First-principles data

When yttrium nitride (YN) [Fm-3m] (in the unit cell of InN) is calculated with PBE, the Hill-averaged shear modulus G_H is 159.3 GPa, the isotropic Young's modulus in the Voigt–Reuss–Hill (VRH) scheme is 398.0 GPa, the C11 is 556.5 GPa, the C12 is 119.1 GPa and the C44 is 128.5 GPa.
We ran PET-OMAD-S (machine-learned potential) on SnSi₄C₅ [P3m1] and found that its Hill-averaged shear modulus G_H is 142.3 GPa, its isotropic Young's modulus in the Voigt–Reuss–Hill (VRH) scheme is 341.9 GPa, its C11 is 400.6 GPa, its C12 is 100.5 GPa, its C13 is 59.71 GPa and its C33 is 477.0 GPa.
We ran PBE on indium nitride (InN) [P6₃/mmc] and found that its Hill-averaged shear modulus G_H is 32.45 GPa, its isotropic Young's modulus in the Voigt–Reuss–Hill (VRH) scheme is 90.77 GPa, its energy relative to wurtzite is 384.5 meV/atom and its Hill-averaged Poisson ratio is 0.399.
When ScIn₂GaO₆ [R3] is calculated with PBE, the Hill-averaged shear modulus G_H is 69.28 GPa, the isotropic Young's modulus in the Voigt–Reuss–Hill (VRH) scheme is 182.0 GPa, the C11 is 287.5 GPa, the C12 is 139.4 GPa and the C13 is 100.9 GPa.
When Ru11Ni [P-6m2] is calculated with PET-OMat-S (machine-learned potential), the Hill-averaged shear modulus G_H is 161.6 GPa, the isotropic Young's modulus in the Voigt–Reuss–Hill (VRH) scheme is 407.3 GPa, the C11 is 512.6 GPa, the C12 is 168.6 GPa, the C13 is 158.1 GPa and the C33 is 556.7 GPa.
We ran PET-MAD-S 1.6 (machine-learned potential) on Ta₈CN₇ [Pm] and found that its Hill-averaged shear modulus G_H is 69.05 GPa, its isotropic Young's modulus in the Voigt–Reuss–Hill (VRH) scheme is 188.2 GPa, its Hill-averaged Poisson ratio is 0.363, its polycrystalline P-wave velocity is 5.104 km/s, its polycrystalline transverse sound velocity is 2.366 km/s and its Debye temperature Θ_D from the average sound velocity is 336.5 K.
We ran SevenNet-l3i5 (machine-learned potential) on LuLaTa2O8 [P2] and found that its Hill-averaged shear modulus G_H is 39.93 GPa, its isotropic Young's modulus in the Voigt–Reuss–Hill (VRH) scheme is 106.0 GPa, its Hill-averaged Poisson ratio is 0.327, its polycrystalline P-wave velocity is 4.308 km/s, its polycrystalline transverse sound velocity is 2.184 km/s and its Debye temperature Θ_D from the average sound velocity is 307.7 K.
When marcasite-type ruthenium diantimonide [Pnnm] is calculated with PET-MAD-S 1.6+D3(BJ) (machine-learned potential), the Hill-averaged shear modulus G_H is 85.16 GPa, the isotropic Young's modulus in the Voigt–Reuss–Hill (VRH) scheme is 206.8 GPa, the Hill-averaged Poisson ratio is 0.214, the polycrystalline P-wave velocity is 5.098 km/s, the polycrystalline transverse sound velocity is 3.076 km/s and the Debye temperature Θ_D from the average sound velocity is 365.9 K. Measurements on it find a Debye temperature of 359 K (single crystal, calorimetric, specific heat).
We ran PET-MAD-S 1.6 (machine-learned potential) on MgCu₇S₆Se₂ [P3m1] and found that its Hill-averaged shear modulus G_H is 18.84 GPa, its isotropic Young's modulus in the Voigt–Reuss–Hill (VRH) scheme is 52.53 GPa, its C11 is 111.5 GPa, its C12 is 71.51 GPa, its C13 is 64.05 GPa and its C33 is 121.8 GPa.
When Fe6PtNi [P4/mmm] is calculated with EAM (force field) (remark: doubtful: it relaxed to a cell whose proportions differ from the given one's by over 8%), the Hill-averaged shear modulus G_H is 79.44 GPa, the isotropic Young's modulus in the Voigt–Reuss–Hill (VRH) scheme is 209.6 GPa, the C11 is 338.2 GPa, the C12 is 84.25 GPa, the C13 is 164.7 GPa and the C33 is 234.7 GPa.
When Ti₂V₂Si₃Pd [Pmmm] is calculated with PET-OMat-S (machine-learned potential), the Hill-averaged shear modulus G_H is 61.59 GPa, the isotropic Young's modulus in the Voigt–Reuss–Hill (VRH) scheme is 163.3 GPa, the Hill-averaged Poisson ratio is 0.326, the polycrystalline P-wave velocity is 6.413 km/s, the polycrystalline transverse sound velocity is 3.259 km/s and the Debye temperature Θ_D from the average sound velocity is 452.2 K.
When zincblende SiGe [F-43m] is calculated with GFN1-xTB (tight binding), the Hill-averaged shear modulus G_H is 39.11 GPa, the isotropic Young's modulus in the Voigt–Reuss–Hill (VRH) scheme is 100.2 GPa and the E − E(R-3m) is 3.89 meV/atom.
We ran PET-OMat-S (machine-learned potential) on Sn₆SSe₅ [C2/m] and found that its Hill-averaged shear modulus G_H is 22.39 GPa and its isotropic Young's modulus in the Voigt–Reuss–Hill (VRH) scheme is 58.22 GPa.
When CuAu-ordered Ga₂PAs [P-4m2] is calculated with GFN1-xTB (tight binding), the Hill-averaged shear modulus G_H is 33.55 GPa, the isotropic Young's modulus in the Voigt–Reuss–Hill (VRH) scheme is 85.43 GPa, the C11 is 114.1 GPa, the C12 is 29.06 GPa, the C13 is 46.04 GPa and the C33 is 94.50 GPa.
We ran PET-OMat-S+D3(BJ) (machine-learned potential) on In₂Ga₄AlSb₇ [Imm2] and found that its Hill-averaged shear modulus G_H is 25.44 GPa, its isotropic Young's modulus in the Voigt–Reuss–Hill (VRH) scheme is 64.89 GPa, its Hill-averaged Poisson ratio is 0.275, its empirically estimated Vickers hardness is 3.842 GPa, its polycrystalline P-wave velocity is 3.903 km/s and its polycrystalline transverse sound velocity is 2.173 km/s.
We ran PET-OMat-S (machine-learned potential) on Sc₂Nb₂AuAg [P1] (P1 ordering) and found that its Hill-averaged shear modulus G_H is 33.07 GPa, its isotropic Young's modulus in the Voigt–Reuss–Hill (VRH) scheme is 89.54 GPa, its frequency of the highest optical mode at Γ in the computed cell is 268.8 cm^-1 and its ΔE relative to the Cm configuration is -5.168 meV/atom.
We ran PET-OMat-S (machine-learned potential) on YSc₃InN₅ [R3m] and found that its Hill-averaged shear modulus G_H is 113.6 GPa, its isotropic Young's modulus in the Voigt–Reuss–Hill (VRH) scheme is 281.3 GPa, its C11 is 352.6 GPa, its C12 is 104.7 GPa, its C13 is 86.20 GPa and its C33 is 354.0 GPa.
When GeSSe [P3m1] is calculated with PET-MAD-S 1.6+D3(BJ) (machine-learned potential), the Hill-averaged shear modulus G_H is 19.76 GPa, the isotropic Young's modulus in the Voigt–Reuss–Hill (VRH) scheme is 50.80 GPa, the C11 is 129.5 GPa, the C12 is 55.81 GPa, the C13 is 12.11 GPa and the C33 is 33.05 GPa.
When beta-mercury sulfide is calculated with PW91, the Hill-averaged shear modulus G_H is 15.41 GPa, the isotropic Young's modulus in the Voigt–Reuss–Hill (VRH) scheme is 41.98 GPa, the C11 is 61.45 GPa, the C12 is 45.41 GPa, the C44 is 23.81 GPa and the Hill-averaged Poisson ratio is 0.362. Experimentally, it has a C11 of 81.3 GPa (β, 300 K), a C12 of 62.2 GPa (cubic) and a C44 of 26.4 GPa (cubic).
We ran SevenNet-0 (machine-learned potential) on HgZnSe₂ [P3m1] and found that its Hill-averaged shear modulus G_H is 14.20 GPa, its isotropic Young's modulus in the Voigt–Reuss–Hill (VRH) scheme is 38.67 GPa, its C11 is 65.32 GPa, its C12 is 40.18 GPa, its C13 is 32.24 GPa and its C33 is 81.14 GPa.
We ran MACE-MPA-0 (machine-learned potential) on GeS₂O₆ [P2₁/c] and found that its Hill-averaged shear modulus G_H is 24.99 GPa, its isotropic Young's modulus in the Voigt–Reuss–Hill (VRH) scheme is 63.25 GPa, its Hill-averaged Poisson ratio is 0.265, its polycrystalline P-wave velocity is 5.073 km/s, its polycrystalline transverse sound velocity is 2.866 km/s and its Debye temperature Θ_D from the average sound velocity is 392.7 K.
We ran MACE-MPA-0 (machine-learned potential) on BaMgAsCl [P4/nmm] and found that its Hill-averaged shear modulus G_H is 6.46 GPa, its isotropic Young's modulus in the Voigt–Reuss–Hill (VRH) scheme is 18.26 GPa, its C11 is 40.39 GPa, its C12 is 36.46 GPa, its C13 is 20.75 GPa and its C33 is 89.12 GPa.
When Hf3ZrN4 [Pm-3m] is calculated with PET-OMat-S (machine-learned potential), the Hill-averaged shear modulus G_H is 133.8 GPa, the isotropic Young's modulus in the Voigt–Reuss–Hill (VRH) scheme is 340.9 GPa, the C11 is 513.3 GPa, the C12 is 120.9 GPa, the C44 is 103.1 GPa and the Hill-averaged Poisson ratio is 0.274.
We ran GFN1-xTB (tight binding) on gallium arsenide (GaAs) [Pa-3] (in the unit cell of InAs) and found that its Hill-averaged shear modulus G_H is 25.11 GPa, its isotropic Young's modulus in the Voigt–Reuss–Hill (VRH) scheme is 61.23 GPa, its C11 is 73.11 GPa, its C12 is 17.98 GPa, its C44 is 23.60 GPa and its Hill-averaged Poisson ratio is 0.219. Experiment gives unstrained GaAs (F-43m) a Poisson's ratio of 0.23. Experiment gives unstrained GaAs (phase not stated) a shear modulus of 46.6 GPa (isotropic average). Experiment gives unstrained GaAs (zincblende, F-43m) a Young's modulus of 120 GPa.